Sb2SSeTe, freestanding sheet, two layers, turned 180°, Te over Sb / PBE+D3(BJ) (remark: doubtful) / electron affinity χ: 5.50 eV
HfTiGe2Si2 [#22], 1 + 1 superlattice / DFT-PBE / ρ_calc: 7.330 g/cm³ / mean nearest-neighbour distance: 2.649 angstrom / lattice parameter a: 5.043 angstrom / b-axis lattice constant: 8.626 angstrom / lattice parameter c: 8.912 angstrom / average nearest-neighbor distance around Ti (CN = 10): 2.803 angstrom
CoNiCu [Imm2] / DFT-PBE / magnetic moment: 0.78 Bohr magnetons per atom
MoSTe, freestanding sheet, two layers, parallel, S over a hollow / PET-OMAD-S+D3(BJ) (machine-learned potential) / interlayer binding energy Eb of the two sheets: 1.050 J/m2
Ni2BC [Pbcm], 2 + 2 superlattice / DFT-PBEsol / average nearest-neighbor distance around C (CN = 2): 1.510 angstrom
PtS2, freestanding sheet, two layers, parallel, S over S / rev-vdW-DF2 / interlayer binding energy Eb of the two sheets: 0.202 J/m2
NbOS, freestanding sheet, two layers, turned 180°, O over Nb / DFT-r2SCAN / near-Fermi-level density of states (DOS, window half-width ≈ 0.2 eV): 1.169 states/eV per atom
paraelectric SbSI / rev-vdW-DF2 / E_f: -0.55 eV atom⁻¹ [experiment: SbSI (phase not stated): formation enthalpy = -25.4 kcal/mol (vapour pressure measurement)]
MgCu2-type ZrV2 / SCAN / near-Fermi-level density of states (DOS, window half-width ≈ 0.4 eV): 1.914 states/eV per atom
ferroelectric LiTaO3 [#161] / DFT-PBE / ρ_calc: 7.225 g/cm³ / mean nearest-neighbour distance: 1.956 angstrom / lattice parameter a: 5.193 angstrom / lattice parameter c: 13.93 angstrom / average nearest-neighbor distance around Ta (CN = 3): 1.929 angstrom [experiment: density = 7.454 g/cm³ (R3c), a = 5.159, c = 13.745 Å (powder XRD)]
BaPbHfSnO6 [#99], 1 + 1 superlattice / DFT-r2SCAN / average electron effective mass: 0.43 mₑ
rock-salt CsBr [Fm-3m] / DFT-PBE / average electron effective mass: 0.39 mₑ